ScIn₃Se₄Te₂ [#8], in the ScSb₃Se₄Te₂ lattice | B3LYP | calculated smallest direct gap 0.950 eV
monoclinic gallium sesquioxide | LDA | calculated smallest direct gap 2.202 eV; vs measured: smallest direct gap = 4.9 eV (β, ARPES)
Sn2CdBr6 [P-31m] | HSEsol | calculated smallest direct gap 2.890 eV
C9H8INO2S [P-1], at 1.5 GPa | rVV10 | calculated smallest direct gap 2.690 eV
BiNbO4 [Cmc21], -1% uniaxial strain along [010] | HSE06 | calculated smallest direct gap 3.934 eV; vs measured: unstrained BiNbO4 (P-1): band gap = 3.36 eV (powder, diffuse reflectance)
CdAl4As2P2S [Pm], -0.75% biaxial strain in the (001) plane | HSEsol | calculated smallest direct gap 2.192 eV
SrSn3Ti4O12 [Amm2], -1% uniaxial strain along [010] | GLLB-SC | calculated smallest direct gap 2.346 eV
MgPbSnS₃ [#156] | rSCAN | calculated smallest direct gap 0.782 eV
ZnSe (zinc monoselenide) [#164] | HSE06 | calculated smallest direct gap 2.556 eV; vs measured: ZnSe (zincblende, F-43m): band gap = 2.7 eV (298 K)
C₁₀H₂I₂O₂S₂ [#14], P = 6 GPa | HSE06+D3(BJ) | calculated smallest direct gap 0.799 eV | harmonic average of the effective mass of holes over crystal directions 1.040 m_0
BaCaTi₂O₆ [#25], -1.2% biaxial strain parallel to (100) | PBE0+SOC | calculated smallest direct gap 4.508 eV
Hg₂Zn₄S₃Se₃ [#156] | r2SCAN | calculated smallest direct gap 0.915 eV
C₁₀H₁₄O₄Pt [#2], -2.4% biaxial strain parallel to (001) | rev-vdW-DF2 | calculated smallest direct gap 2.355 eV
ZnV₂O₆ (zinc metavanadate) [#38] | PBEsol+SOC | calculated smallest direct gap 1.571 eV; vs measured: ZnV2O6 (C2/m): smallest direct gap = 2.6 eV (powder, diffuse reflectance)
Sr₃GeO [#62], +1.5% biaxial strain parallel to (001) | sX-LDA | calculated smallest direct gap 0.461 eV
C6H4S4 [P-1] | HSE06+D3 | calculated smallest direct gap 2.782 eV
CIN [#160], P = 4 GPa | rVV10 | calculated smallest direct gap 3.841 eV
MgHg3SeTe3 [P3m1] | HSE06 | calculated smallest direct gap 0.192 eV
Cs₃TaO₂S₂ [#44] | r2SCAN | calculated smallest direct gap 3.525 eV
C₆F₆ [#14] | r2SCAN+D3(BJ) | calculated smallest direct gap 3.766 eV
KZnCdBO₃Cl₂ [#146], P = 0.5 GPa | LDA | calculated smallest direct gap 3.471 eV
C₁₀H₈BrAs₃O₂ [#11] | HSE06+D3(BJ) | calculated smallest direct gap 2.349 eV | harmonic average of the effective mass of holes over crystal directions 1.271 m_0
1T-TiS2 [P-3m1], +1% uniaxial strain along [0001] | MVS | calculated smallest direct gap 0.684 eV
Mg₂ZrSiO₆ [#146] | HSE06 | calculated smallest direct gap 6.574 eV
Ac₂O₃ (actinium sesquioxide) [#164], -3% biaxial strain parallel to (0001) | HSE06 | calculated smallest direct gap 5.316 eV | harmonic average of the effective mass of holes over crystal directions 1.049 m_0 | strain energy Es 24.52 meV per atom | average in-plane stress (σxx + σyy)/2 (tensile > 0) -7.402 GPa
BaSrCa₂Sb₂O [#107] | DSH | calculated smallest direct gap 1.337 eV
Sn₂Cd₃SeTe₄ [#8] | GW (G0W0 from r2SCAN) | calculated smallest direct gap 1.642 eV
InCdGaF6 [P312] | SOGGA11-X | calculated smallest direct gap 5.395 eV | median optical transition energy 10.96 eV
SnO (tin(II) oxide), ultrathin sheet | HSE06 | calculated smallest direct gap 4.200 eV
Li₂MoSe₄ [#227] | PBEsol+U | calculated smallest direct gap 0.541 eV
Na₃SeH [#221] | WC | calculated smallest direct gap 2.987 eV
ScGa₂AlN₄ [#6], P = 6 GPa | PBE0 | calculated smallest direct gap 4.957 eV